DFT results

[r²SCAN] cadmium diphosphide (CdP2) (space group I4_122, tetragonal): effective mass of electrons = 0.31 m0
[PET-OMat-S (machine-learned potential)] MgSn3O4 (space group Amm2, orthorhombic) (remark: doubtful: the cells may differ in a second way, such as a distortion that only some of them made, so their differences needn't come from the stated change): V/N = 16.7 Å³ per atom
[PBE] sodium bismuth disulfide (NaBiS2) (space group R-3m, rhombohedral) (remark: without LO-TO splitting): top zone-centre optical mode = 247 cm-1
[LDA] ScCd2InO5 (space group P6_3/mmc, hexagonal) (remark: doubtful: it includes the strain energy of another functional's geometry): formation energy = -2.04 eV atom⁻¹
[PBE+D3(BJ)] HfSnS3Se (space group Cm, monoclinic), -2% equibiaxial strain in (001): lattice parameter a = 12.95 angstrom, cell length b = 3.591 angstrom, unit-cell parameter c = 6.475 angstrom, density ρ = 5.830 g/cm^3, average nearest-neighbor distance = 2.557 angstrom, shortest bond length from S to its first coordination sphere = 2.517 angstrom
[MACE-MPA-0 (machine-learned potential)] Pb2ZrNbO6 (space group R3m, rhombohedral): incompressibility = 113 GPa
[PW91] hexagonal hafnium diboride: frequency of the lowest Γ-point optical mode (negative values denote imaginary frequencies) = 440.2 cm-1
[GFN1-xTB (tight binding)] In3GaAl2P6 (space group P3m1, trigonal): incompressibility = 69 GPa
[PET-OMAD-S+D3(BJ) (machine-learned potential)] Sn3GeSi2N8 (space group Pm, monoclinic): formation energy = -0.33 eV atom⁻¹
[PBEsol] TaW2 (space group Fmmm, orthorhombic), -1.2% strain applied along the [001] axis: lattice parameter a = 3.191 angstrom, cell length b = 4.563 angstrom, unit-cell parameter c = 13.34 angstrom, density ρ = 18.77 g/cm^3, average nearest-neighbor distance = 2.712 angstrom, shortest bond length from W to its first coordination sphere = 2.687 angstrom
[r²SCAN] L10 FePt (space group P4/mmm), +0.8% biaxial strain in the (001) plane: net magnetization = 1.78 μB/atom [measured: unstrained FePt (P4/mmm): net moment 1.7 μB/atom]
[r²SCAN] Sn2HfSiO8 (space group P2, monoclinic), keeping the Sn2GeSiO8 lattice: effective mass of electrons = 0.38 m0